{"compound": "ScRhGaAl4", "space_group": "#123", "system": "neutral Rh-site vacancy, 28-atom simulation cell", "method": "MS-B86bl", "density of electronic states g(E) within roughly 0.4 eV on either side of the Fermi level [states/eV per atom]": 0.326}
{"compound": "NiAl2O4", "space_group": "#227", "method": "PBEsol+SOC", "density of electronic states g(E) within roughly 0.4 eV on either side of the Fermi level [states/eV per atom]": 0.431, "max. atomic spin moment m_s [Bohr magnetons]": 1.557, "maximum absolute local orbital moment [Bohr magnetons]": 0.234}
{"compound": "VSnO2", "space_group": "#166", "method": "HSE06", "density of electronic states g(E) within roughly 0.4 eV on either side of the Fermi level [states/eV per atom]": 0.096, "spin polarization near the Fermi level [%]": 10.03, "max. atomic spin moment m_s [Bohr magnetons]": 1.694}
{"compound": "KCuF3", "space_group": "#221", "system": "neutral Cu-site vacancy, 40-atom simulation cell", "method": "r²SCAN+D4", "density of electronic states g(E) within roughly 0.4 eV on either side of the Fermi level [states/eV per atom]": 0.309}
{"compound": "Ir4Zn3Si", "space_group": "#139", "system": "In at the Zn position (14-fold site), substituted fraction x = 1/12", "method": "HSE12", "density of electronic states g(E) within roughly 0.4 eV on either side of the Fermi level [states/eV per atom]": 0.177}
{"compound": "Hf3TiN4", "space_group": "#12", "system": "C at the N position (site 1 of 5), substituted fraction x = 1/24", "method": "r²SCAN", "density of electronic states g(E) within roughly 0.4 eV on either side of the Fermi level [states/eV per atom]": 0.344}
{"compound": "ScTaFe4", "space_group": "#216", "method": "PBEsol", "density of electronic states g(E) within roughly 0.4 eV on either side of the Fermi level [states/eV per atom]": 0.982, "spin polarization near the Fermi level [%]": -8.70, "max. atomic spin moment m_s [Bohr magnetons]": 1.698, "observed": "ScTaFe4 (alloy, P63/mmc): ordered moment 0.38 μB (for Fe, 1.5 K, neutron powder diffraction)"}
{"compound": "CoAg4Cu3", "space_group": "#156", "system": "Pd at the Ag position (next to 9 Ag and 3 Cu), Pd doping level: 25%", "method": "r²SCAN", "density of electronic states g(E) within roughly 0.4 eV on either side of the Fermi level [states/eV per atom]": 0.415, "spin polarization near the Fermi level [%]": -26.01, "net spin magnetisation per cell [Bohr magnetons]": 1.935, "max. atomic spin moment m_s [Bohr magnetons]": 2.040}
{"compound": "Ba2AgCu", "space_group": "#160", "method": "HSE12", "density of electronic states g(E) within roughly 0.4 eV on either side of the Fermi level [states/eV per atom]": 0.591}
{"compound": "Pd8Zn2Se", "space_group": "#123", "system": "neutral Pd antisite on the Se site, 44-atom simulation cell", "method": "r²SCAN+D3(BJ)-ATM", "density of electronic states g(E) within roughly 0.4 eV on either side of the Fermi level [states/eV per atom]": 0.733}
{"compound": "SrMgIn2Al", "space_group": "#119", "system": "Sn at the Mg position, substituted fraction x = 1/5", "method": "TM", "density of electronic states g(E) within roughly 0.4 eV on either side of the Fermi level [states/eV per atom]": 0.321}
{"compound": "Pd3Te2", "space_group": "Cmcm", "system": "Pt substituting for Pd (9-fold site), 8.33% Pt", "method": "HSE06", "density of electronic states g(E) within roughly 0.4 eV on either side of the Fermi level [states/eV per atom]": 0.406}
{"compound": "Ti2Nb8Ge3Si3", "space_group": "#1", "system": "neutral Ti antisite on the Si site (site 1 of 2), 32-atom simulation cell", "method": "HSE06", "density of electronic states g(E) within roughly 0.4 eV on either side of the Fermi level [states/eV per atom]": 0.490}
{"compound": "Co2FeSi", "space_group": "Fm-3m", "system": "Pt substituting for Co, 1 in 16", "method": "LDA", "density of electronic states g(E) within roughly 0.4 eV on either side of the Fermi level [states/eV per atom]": 1.252, "spin polarization near the Fermi level [%]": -65.84, "net spin magnetisation per cell [Bohr magnetons]": 38.65, "max. atomic spin moment m_s [Bohr magnetons]": 2.576}
{"compound": "Cr3PtN", "space_group": "#166", "method": "WC", "remark": "not the ground state; doubtful", "density of electronic states g(E) within roughly 0.4 eV on either side of the Fermi level [states/eV per atom]": 1.273}
{"compound": "K2ScRuO6", "space_group": "#225", "system": "neutral O-site vacancy, 40-atom simulation cell", "method": "LDA", "density of electronic states g(E) within roughly 0.4 eV on either side of the Fermi level [states/eV per atom]": 0.457}
{"compound": "Y3Sb", "space_group": "#1", "system": "neutral H in an interstitial position, 32-atom simulation cell", "method": "r²SCAN", "density of electronic states g(E) within roughly 0.4 eV on either side of the Fermi level [states/eV per atom]": 1.176}
{"compound": "face-centered cubic Pd", "system": "Nb on a lattice site, substituted fraction x = 1/27", "method": "r²SCAN", "density of electronic states g(E) within roughly 0.4 eV on either side of the Fermi level [states/eV per atom]": 1.374}
{"compound": "Sr2Pd2CuGe3", "space_group": "#6", "method": "r²SCAN", "density of electronic states g(E) within roughly 0.4 eV on either side of the Fermi level [states/eV per atom]": 0.499}
{"compound": "Ga5NAs4", "space_group": "Imm2", "system": "neutral As vacancy (site 2 of 2), 30-atom cell", "method": "HSE06", "density of electronic states g(E) within roughly 0.4 eV on either side of the Fermi level [states/eV per atom]": 0.099}
{"compound": "CaCu6Sb4", "space_group": "#143", "system": "neutral Cu-site vacancy (7-fold site), 33-atom simulation cell", "method": "PBEsol", "density of electronic states g(E) within roughly 0.4 eV on either side of the Fermi level [states/eV per atom]": 0.368}
{"compound": "TiPd2", "space_group": "I4/mmm", "system": "Li substituting for Pd, 1 in 18", "method": "PBEsol", "density of electronic states g(E) within roughly 0.4 eV on either side of the Fermi level [states/eV per atom]": 0.637}
{"compound": "RhPt12In3", "space_group": "#123", "system": "neutral Rh antisite on the In site (site 2 of 2), 32-atom simulation cell", "method": "OFR2", "density of electronic states g(E) within roughly 0.4 eV on either side of the Fermi level [states/eV per atom]": 1.020}
{"compound": "CaMg2Co9", "space_group": "#166", "system": "neutral Mg-site vacancy, 36-atom simulation cell", "method": "PBEsol", "density of electronic states g(E) within roughly 0.4 eV on either side of the Fermi level [states/eV per atom]": 1.208, "spin polarization near the Fermi level [%]": -66.91, "net spin magnetisation per cell [Bohr magnetons]": 40.97, "max. atomic spin moment m_s [Bohr magnetons]": 1.695}
{"compound": "Sr2ZrAlO6", "space_group": "#225", "system": "W at the Zr position, substituted fraction x = 1/4", "method": "vdW-DF3-opt1", "density of electronic states g(E) within roughly 0.4 eV on either side of the Fermi level [states/eV per atom]": 0.335}
{"compound": "Ba2ScRuO6", "space_group": "#225", "system": "La at the Ba position, substituted fraction x = 1/6", "method": "r²SCAN", "remark": "not the ground state", "density of electronic states g(E) within roughly 0.4 eV on either side of the Fermi level [states/eV per atom]": 0.167, "spin polarization near the Fermi level [%]": -99.56, "net spin magnetisation per cell [Bohr magnetons]": 8, "max. atomic spin moment m_s [Bohr magnetons]": 1.838}
{"compound": "MgPt2Al", "space_group": "#139", "method": "HSE06", "density of electronic states g(E) within roughly 0.4 eV on either side of the Fermi level [states/eV per atom]": 0.218}
{"compound": "Y4RhNi3", "space_group": "#25", "system": "Fe at the Ni position (site 1 of 3), substituted fraction x = 1/12", "method": "HSE06", "density of electronic states g(E) within roughly 0.4 eV on either side of the Fermi level [states/eV per atom]": 0.553, "spin polarization near the Fermi level [%]": -2.61, "net spin magnetisation per cell [Bohr magnetons]": 2.378, "max. atomic spin moment m_s [Bohr magnetons]": 2.990}
{"compound": "sudovikovite (PtSe2)", "system": "Mg at the Pt position, substituted fraction x = 1/9", "method": "HISS", "density of electronic states g(E) within roughly 0.4 eV on either side of the Fermi level [states/eV per atom]": 0.188}
{"compound": "Zr5TaRu8Ga2", "space_group": "P2/m", "method": "HSE06", "density of electronic states g(E) within roughly 0.4 eV on either side of the Fermi level [states/eV per atom]": 0.220}
{"compound": "YScIrNi", "space_group": "#216", "method": "HSE06", "density of electronic states g(E) within roughly 0.4 eV on either side of the Fermi level [states/eV per atom]": 0.433}
{"compound": "Hf3Ti7Ga3Sb3", "space_group": "#189", "system": "neutral native Sb interstitial, 32-atom simulation cell", "method": "r²SCAN+SOC", "density of electronic states g(E) within roughly 0.4 eV on either side of the Fermi level [states/eV per atom]": 0.629}